Volume: theory against experiment

Sr2CoGe2O7 (P-421m). Calculations give 15.36 Å³/atom with PBE+U, 14.86 Å³/atom with r2SCAN+U and 14.81 Å³/atom with DFT (r2SCAN). In the lab it is 14.81 Å³/atom (diffraction).

Ag6Si2O7 (P2/c). Calculations give 13.43 Å³/atom with DFT (r2SCAN), 13.09 Å³/atom with DFT (PBEsol) and 13.98 Å³/atom with hybrid DFT (HSE06). Measurements give 13.57 Å³/atom (diffraction).

MgCuSb (F-43m). Calculations give 21.52 Å³/atom with r2SCAN+rVV10. Experiment gives 19.55 Å³/atom (diffraction).

C18H18N8Pd (P-1). Calculations give 9.09 Å³/atom with r2SCAN+rVV10. Experiment gives 9.71 Å³/atom (293 K, diffraction).

KSmS2 (R-3m). Calculations give 27.44 Å³/atom with DFT (PBE), 27.09 Å³/atom with hybrid DFT (HSE06) and 26.27 Å³/atom with DFT (PBEsol). In the lab it is 26.78 Å³/atom (293 K, diffraction).

C8H6N4OS (P-1). Calculations give 10.55 Å³/atom with r2SCAN+rVV10. In the lab it is 11.24 Å³/atom (293 K, diffraction).

Cd(VO)2(PO4)2 (P21/c). Calculations give 11.83 Å³/atom with r2SCAN+U. In the lab it is 11.81 Å³/atom (diffraction).

cadmoselite (CdSe). Calculations give 29.01 Å³/atom with hybrid DFT (HSE06), 28.24 Å³/atom with DFT (PBEsol) and 28.98 Å³/atom with PBE0. Experiment gives 28.05 Å³/atom (diffraction).